[PET-OMat-S (machine-learned potential)] antifluorite K₂Se, at 3 GPa: V/N = 34 Å^3/atom; vs experiment: K2Se (Fm-3m) at ambient pressure: volume = 37.69 Å³/atom (diffraction)